Calculated properties

crystal	symmetry	system	method	remark	result	measured
Ni$_{4}$Cu	I4/m, #87	(110) surface plane, film thickness 11.7 Å	HSE12s	doubtful: the cells may be in different spin or electronic states, so their differences needn't come from the stated change	average DOS within approximately ±0.2 eV of the Fermi level 0.200 states/eV per atom; spin polarisation near the Fermi level 13.27 %; largest local magnetic moment (spin contribution) 1.046 Bohr magnetons	-
NaLiCuF$_{6}$	P312, #149	(11$\bar{2}$0) surface plane, film thickness 7.5 Å	hybrid DFT (HSE06)	-	conduction band minimum below the vacuum level 8.40 eV	-
CdZn$_{5}$O$_{6}$	C222, #21	$\mathrm{N_{O}}$ (next to 1 Cd and 3 Zn), 1 of 12 replaced	DFT (r2SCAN)	doubtful: two programs disagree under PBEsol	largest local magnetic moment (spin contribution) 0.549 Bohr magnetons	-
Pd$_{2}$AgZn	Fm$\bar{3}$m, #225	$\mathrm{Fe_{Pd}}$, 1 of 16 replaced	DFT (r2SCAN)	-	substitutional energy 1.72 eV	-
zinc metavanadate (ZnV$_{2}$O$_{6}$)	Amm2, #38	(110) surface plane, film thickness 7.4 Å	DFT (r2SCAN)	-	computed energy gap 2.41 eV	bulk ZnV2O6 (C2/m): band gap = 2.09 eV (powder, diffuse reflectance)
Ga$_{7}$Al$_{3}$	C2/m, #12	(100) surface plane, film thickness 7.4 Å	DFT (PBEsol)	-	work function Φ 4.19 eV	-
rubidium hexafluorobromate (RbBrF$_{6}$)	R$\bar{3}$m, #166	-	hybrid DFT (HSE06)	-	computed energy gap 5.36 eV	-
ZrCuGe	Pnma	-	hybrid DFT (HSE06)	-	computed energy gap 0.00 eV	-
LiH2N	C2/c	sheet, 1 layer	r²SCAN+D3(BJ)	doubtful: two programs disagree under rVV10	CBM effective mass 0.69 m₀	-
Sc$_{2}$HfZr$_{4}$Ti	P4/mmm, #123	neutral $\mathrm{Ti_{Sc}}$ (next to 4 Ti and 8 Zr), 32-atom supercell	DFT (PBEsol)	-	average DOS within approximately ±0.4 eV of the Fermi level 1.448 states/eV per atom	-
rhodium zinc boride (Rh2ZnB)	No. 63	(110) face, slab thickness = 8.4 Å	hybrid DFT (HSE06)	-	work function Φ 4.10 eV	-
Na$_{2}$TaVSe$_{4}$	P$\bar{6}$m2, #187	(11$\bar{2}$0) surface plane, film thickness 3.5 Å	PBEsol+SOC	doubtful: it includes the strain energy of another functional's geometry	surface formation energy 0.75 J m⁻²	-
Sr$_{3}$In$_{11}$	C2/m, #12	$\mathrm{Pb_{In}}$ (10-fold site), 1 of 22 replaced	DFT (r2SCAN)	-	substitutional energy 0.16 eV	-
NaBaScSi$_{2}$O$_{7}$	P2$_{1}$/m, #11	neutral $\mathrm{V_{O}}$ (site 2 of 5), 24-atom supercell, referenced to the pure elements	r²SCAN+rVV10	-	E$_{form}$ 6.29 eV	-
InAlS$_{3}$	Cmc2$_{1}$, #36	-	rVV10	-	bulk modulus B 40 GPa	-
KNa$_{2}$P	Pmmn, #59	(100) surface plane, film thickness 4.9 Å	GW (G0W0 from r²SCAN)	-	computed energy gap 1.31 eV	-